cubic Na3Sb (Fm-3m), +0.5% uniaxial strain along [001] | DFT-PBEsol | calculated E_gap 0.50 eV [measured: Na3Sb (hexagonal, P63/mmc): band gap 1.1 eV (n-type photocathode)]
Zr₄CN₂ (I4/mmm) | DFT-HSE06 | calculated E_gap 0.00 eV
As2OSeS (P1) | HSE06+D3(BJ) | calculated E_gap 1.27 eV
PdPtAuCu₂ (Cm), at 5 GPa | DFT-HSE06 | calculated E_gap 0.00 eV
ZrTaSe₂Te₂ (P3m1), on the lattice of ZrPtSe2Te2 | r2SCAN+rVV10 | calculated E_gap 0.00 eV
BaSrAsI (R3m), -0.8% biaxial strain in the (11-20) plane | DD-RSH-CAM | calculated E_gap 2.48 eV
B₃N₂P (I-4m2), -1.5% biaxial strain in the (110) plane | DD-r2SCANH | calculated E_gap 2.25 eV
GaAl₃N₄ (P-43m) | RS-DDH | calculated E_gap 5.03 eV [measured: Al0.75Ga0.25N (alloy, wurtzite, P63mc): band gap 5.25 eV (film, 300 K, deep-UV photoluminescence)]
RuNiCuAl₃ (P4mm) | HSEsol | calculated E_gap 0.00 eV
GeF₄ (I-43m), at 6 GPa | HSE06+D3 | calculated E_gap 7.69 eV
K₃Pr₂YS₆ (C2/m) | r2SCAN+SOC | calculated E_gap 0.60 eV
rock-salt HgS (Fm-3m) | rVV10 | calculated E_gap 0.00 eV [measured: HgS (α (cinnabar, hexagonal), P3121): band gap 2.0 eV]